Calculated properties

BaSbAs [P3m1, No. 156] / PBEsol (remark: doubtful) / average Fermi velocity 6.376 10⁵ m/s / out-of-plane (c-axis) ρλ product 202.8 10⁻¹⁶ Ω m²
NiAl4Si [P4/mmm, No. 123] / PBEsol / near-Fermi-level density of states (DOS, window half-width ≈ 0.2 eV) 0.335 states/eV per atom
Ca2YS3 [P-3m1] / r2SCAN / lattice parameter a 3.961 Å / lattice constant c 9.813 Å / crystal density 3.303 g/cm3 / mean NN distance 2.801 Å
KH [R3m, No. 160] / r2SCAN / volume 22.5 Å3/atom [experimental value: KH (Fm-3m): volume 23.15 Å³/atom (diffraction)]